## CsRb3Cd4O2Se4 (space group P1)
SevenNet-l3i5 (machine-learned potential) results
mean atomic volume: 29.4 Å³ per atom

## barium aluminum niobate (Ba2AlNbO6) (space group Fm-3m)
SevenNet-l3i5 (machine-learned potential) results
mean atomic volume: 13.2 Å³ per atom

## LaNiO2 (space group R-3m)
HSE06 results
highest spin magnetic moment among all atomic sites: 0.914 μB

## V3B2 (space group P4/mbm), biaxially strained by -1.6% in the (001) plane
vdW-DF3-opt2 results
computed bandgap: 0.00 eV
measured: unstrained V3B2 (P4/mbm): band gap 0 eV (metallic, no gap)

## Y2Ni4AlSi3 (space group P-4m2), -1.6% biaxial strain in the (001) plane
r2SCAN results
remark: doubtful
average DOS within approximately ±0.2 eV of the Fermi level: 0.520 states/eV per atom

## Y3Ag4Al2 (space group C2/m)
PET-OMat-S (machine-learned potential) results
remark: without LO-TO splitting
highest optical phonon frequency at Γ: 272 1/cm

## BeFeSi (space group I4mm)
PBEsol results
remark: doubtful: the gap is so narrow that the bands may be inverted
harmonic mean of the directional hole effective masses: 0.391 m₀

## Ti4AlGeC2 (space group P-6m2)
PBEsol results
ΔEf: -0.84 eV/atom

## In2B3N5 (space group I-4m2)
SCAN+rVV10 results
mean atomic volume: 9.0 Å³ per atom

## strontium iron niobate (Sr2FeNbO6) (space group C2/m), uniaxial strain ε = -1.2% along [010]
PBEsol results
remark: not the ground state
mean atomic volume: 12.3 Å³ per atom

## MgZn2Te3 (space group Imm2)
PET-MAD-S 1.6 (machine-learned potential) results
ΔEf: -0.75 eV/atom

## Ta3W2Mo3 (space group Immm), uniaxial strain ε = +0.8% along [010]
PBEsol results
average DOS within approximately ±0.2 eV of the Fermi level: 0.457 states/eV per atom
strain energy Es: 0.886 meV atom⁻¹
longitudinal stress in uniaxial tension (+) or compression (−): 2.357 GPa

## Ta3In2S6 (space group R32)
PBEsol results
ΔEf: -1.02 eV/atom

## Pd3Al (space group Pm-3m)
PET-MAD-S 1.6 (machine-learned potential) results
ΔEf: -0.63 eV/atom

## Fe5Si (space group P-3m1), biaxially strained by -1% in the (0001) plane
PBEsol+DMFT results
largest long-lived d-shell local moment in the paramagnetic state: 2.187 μB
largest instantaneous d-shell moment m_inst: 2.517 μB

## TaMnNi5Rh (space group Pmmm)
MS1 results
average DOS within approximately ±0.2 eV of the Fermi level: 0.593 states/eV per atom
spin polarization P close to the Fermi level: -37.98 %
highest spin magnetic moment among all atomic sites: 3.802 μB

## Be4OsGe (space group F-43m), at the lattice parameters of Be4FeGe
PBEsol results
average DOS within approximately ±0.2 eV of the Fermi level: 0.138 states/eV per atom
Hill shear modulus: 110.1 GPa
Young's modulus (Voigt–Reuss–Hill average): 291.2 GPa
C11: 528.2 GPa
C12: 145.6 GPa
C44: 74.75 GPa

## CaPdP (space group P63/mmc), biaxially strained by -2% in the (10-10) plane
SCAN results
average DOS within approximately ±0.2 eV of the Fermi level: 0.592 states/eV per atom

## Ba2Ca2AsBiS (space group I4mm), on the lattice of Ba2Ca2SbBiS
SOGGA results
conduction-band effective mass: 0.17 m₀

## Ta3Pt (space group Cmmm), external pressure of 8 GPa
PBEsol+SOC results
average DOS within approximately ±0.2 eV of the Fermi level: 0.939 states/eV per atom
mean magnitude of the group velocity on the Fermi surface: 3.868 10⁵ m/s

## Mn2FeSi (space group F-43m)
SevenNet-l3i5 (machine-learned potential) results
Hill shear modulus: 67.04 GPa
Young's modulus (Voigt–Reuss–Hill average): 183.0 GPa
C11: 255.9 GPa
C12: 209.8 GPa
C44: 131.9 GPa
νH: 0.365

## C18H12N2O2 (space group P-1)
HISS results
computed bandgap: 1.99 eV
measured: C18H12N2O2 (P-1): optical gap 2.1 eV (film, UV-Vis absorption onset)

## BiAlH6 (space group Fm-3m)
RPA@r2SCAN results
ΔEf: 0.40 eV/atom

## C3Si3N8 (space group P-6)
WC results
mean atomic volume: 8.2 Å³ per atom